According to MS-PBEl, Pb4Sn2S3Se3 (space group Cm) (remark: doubtful: it includes the strain energy of another functional's geometry) has an E_f of -0.41 eV per atom. At the PET-OMat-S (machine-learned potential) level, elemental lithium (space group Im-3m) shows an average volume per atom of 20.2 Å³ per atom. In experiments on it, the volume is 21.63 Å³/atom (293 K, diffraction). At the revTPSS level, Ta3WCN2 (space group Imm2) (remark: doubtful: it includes the strain energy of another functional's geometry) shows an E_f of -0.70 eV per atom. At the MACE-MPA-0 (machine-learned potential) level, Ga6AlN3As4 (space group Imm2) (+2.25% shear strain between [010] and [001]) shows an E(ε) − E(0) of 1.143 meV atom⁻¹ and a shear stress τ of 0.908 GPa. At the GGA-PBEsol level, Sb2S2Te (space group I4/mmm) shows a DOS near EF (about ±0.2 eV) of 0.246 states/eV per atom. At the rMS-RPBEl level, NiAgAu2In2 (space group P3m1) shows an E_f of -0.08 eV per atom. According to HSE, Hf2CSe MAX phase has a DOS near EF (about ±0.2 eV) of 0.135 states/eV per atom. According to GGA-PBEsol, silver gallium ditelluride (space group P-4m2) has a C44 of 23.66 GPa, a ν (Hill average) of 0.352, an aggregate compressional wave velocity VP of 3.454 km/s, an isotropic aggregate VS of 1.651 km/s and a Debye temperature ΘD from the average sound velocity of 178.2 K. In experiments on AgGaTe2 (I-42d), the longitudinal speed of sound is 2.99 km/s. In experiments on AgGaTe2 (chalcopyrite, I-42d), the Debye temperature is 212 K. According to r²SCAN, In3Al2P3Sb2 (space group Imm2) has an optical transition energy (median) of 4.152 eV. At the rSCAN level, CrRh4 (space group I4/m) (-3% biaxial strain in the (001) plane) shows a net spin moment of 0.35 μB per atom. According to HSE, SrCu2GeO4 (space group I-42m) (remark: doubtful) has a calculated direct band gap of 1.747 eV. At the GGA-PBEsol level, Y2CuGe6 (space group Amm2) shows an E_f of -0.50 eV per atom. At the LDA level, K2In2O2TeS (space group Pmm2) shows a DOS near EF (about ±0.2 eV) of 0.191 states/eV per atom. At the LDA level, CaNiO2 (space group P4/mmm) (at 4 GPa) (remark: doubtful) shows a net spin moment of 0.12 μB per atom. At the r²SCAN level, carbon dioxide (space group Cmce) (at 1 GPa) shows a calculated direct band gap of 7.959 eV. At the SevenNet-0 (machine-learned potential) level, FePd6Sb (space group P4/mmm) (-1.5% biaxial strain in the (001) plane) shows an E(ε) − E(0) of 3.386 meV atom⁻¹ and an average of the two in-plane principal stresses (tension taken as positive) of -2.413 GPa.